formula; symmetry; experimental value; functional; mean linear thermal expansivity at room temperature from fully quasi-harmonic HSE06 phonons [×10⁻⁶ K⁻¹]
AlScO3 perovskite; Pnma; linear thermal expansion coefficient 9 10⁻⁶/K (283 to 1373 K, high-temperature X-ray powder diffraction); fully quasi-harmonic phonons in HSE06 (with r2SCAN's k-mesh correction); 7.5